First-principles data

- In2SbAs [P-4m2]: GGA-PBE lowest zone-centre optic mode frequency (negative when imaginary) 43.59 cm⁻¹
- neodymium oxychloride (NdOCl) [P4/nmm], ε_[100] = +0.5%, uniaxial: PET-OMat-S (machine-learned potential) atomic volume 19 Å³/atom; vs experimental value: unstrained NdOCl (P4/nmm): volume 18.25 Å³/atom (diffraction)
- EuAgBi [P63/mmc], +2% biaxial strain in the (0001) plane: GGA-PBEsol magnetic moment 2.3 μB/atom
- Ti6VSiC4 [P-6m2], +3% biaxial strain in the (10-10) plane, other dimensions held: GGA-PBEsol average nearest-neighbor distance 2.220 Å, shortest V–X distance (X in the first shell) 2.948 Å, d_max from V to its first coordination shell 3.102 Å
- Ag3AsO3 [R3c], -1% biaxial strain in the (0001) plane: GGA-PBEsol orientationally averaged effective hole mass (harmonic average) 1.157 m_0, strain energy per atom 1.025 meV/atom, direction-averaged in-plane stress σip (positive for tension) -1.033 GPa
- HfTi3O8 [C222]: GGA-PBEsol atomic volume 12 Å³/atom
- C14 Laves phase TiFe2, (0001) biaxial strain, ε = -1.6%: r²SCAN (remark: doubtful) electronic density of states near the Fermi level (within about 0.4 eV) 0.755 states/eV per atom, spin polarisation near the Fermi level -9.25 %, largest on-site spin moment 1.975 μB; vs experimental value: TiFe2 (P63/mmc): ordered moment 1.4 μB (for Fe, the largest, on the 6h site, at 4 K)
- ZrTiO4 [C2/m]: r²SCAN (remark: without LO-TO splitting) top zone-centre optical mode 852 cm⁻¹; vs experimental value: ZrTiO4 (zirconium titanate, Zr/Ti disordered, Pbcn): highest zone-centre phonon 790 cm⁻¹ (powder, Raman spectroscopy)
- 1T-titanium diselenide [P-3m1], (0001) biaxial strain, ε = -1.6%: PBE+D3(BJ) lattice parameter a 3.426 Å, c-axis length 5.911 Å, crystal density 5.689 g cm⁻³, average nearest-neighbor distance 2.531 Å, shortest Se–X distance (X in the first shell) 2.531 Å, d_max from Se to its first coordination shell 2.531 Å; vs experimental value: unstrained TiSe2 (hexagonal, P-3m1): density 5.26 g/cm³; unstrained TiSe2 (octahedral, P-3m1): a = 3.535, c = 6.004 Å
- CrF3 [R-3c], +2.4% biaxial strain in the (0001) plane: GGA-PBE calculated VBM–CBM gap 1.1 eV
- Ta5VN6 [P-6], ε_[1-100] = +1%, uniaxial: r²SCAN lattice parameter a 5.206 Å, c-axis length 5.736 Å, crystal density 12.91 g cm⁻³, average nearest-neighbor distance 2.071 Å, shortest N–X distance (X in the first shell) 2.031 Å, d_max from N to its first coordination shell 2.169 Å
- SnSi7C8 [R3m]: GFN1-xTB (tight binding) orientationally averaged effective hole mass (harmonic average) 1.232 m_0
- CdInAlO4 [R3m], (0001) biaxial strain, ε = +1.5%: GGA-PBEsol (remark: doubtful) ε∞ (isotropic average) 4.641, n_avg (long-wavelength limit, mean over directions) 2.154
- rock-salt GeC [Fm-3m]: DFT-LDA incompressibility 192 GPa
- LiVNBr [P-6m2]: PBE+D3(BJ) atomic volume 12 Å³/atom
- LiRu3Si2 [P6/mmm]: GGA-PBEsol crystal density 6.607 g cm⁻³, average nearest-neighbor distance 2.525 Å, lattice parameter a 5.363 Å, c-axis length 3.696 Å, mean bond length between the Li site and its 20 nearest neighbours 3.253 Å
- Hg2SSe [P-4m2]: GGA-PBE (remark: doubtful: the k-mesh, or the interpolation on it, may be too coarse) elastic stiffness coefficient c44 20.31 GPa, ν_VRH 0.368, polycrystalline longitudinal elastic wave velocity vl 2.949 km/s, isotropic aggregate VS 1.348 km/s, elastic Debye temperature θD 147.4 K
- zinc metastannate (ZnSnO3) [C2/m], ε_[010] = +2.4%, uniaxial: MACE-MPA-0+D3(BJ) (machine-learned potential) atomic volume 13 Å³/atom
- NiSi [Pm-3m], on the lattice of NiAl: GGA-PBE electronic density of states near the Fermi level (within about 0.2 eV) 0.389 states/eV per atom, Fermi velocity averaged over the Fermi surface 6.429 10⁵ m/s, largest on-site spin moment 0.000 μB
- HfCoNiSi6 [P3m1], at p = 2.5 GPa: DFT-LDA electronic density of states near the Fermi level (within about 0.2 eV) 0.217 states/eV per atom
- InSc2BN4 [Cm]: SevenNet-0 (machine-learned potential) polycrystalline shear modulus in the Voigt-Reuss-Hill approximation 26.64 GPa, polycrystalline Young's modulus (Hill) 71.14 GPa
- Sr2HfTiO6 [P4/mmm]: DFT-LDA ΔEf -3.7 eV atom⁻¹
- Ba2Mn3As2O2 [I-4m2], ε_[110] = -2%, uniaxial: revPBE electronic density of states near the Fermi level (within about 0.2 eV) 0.352 states/eV per atom, largest on-site spin moment 3.933 μB
- Cd3Zn3SSe5 [P3m1]: RPBE atomic volume 27 Å³/atom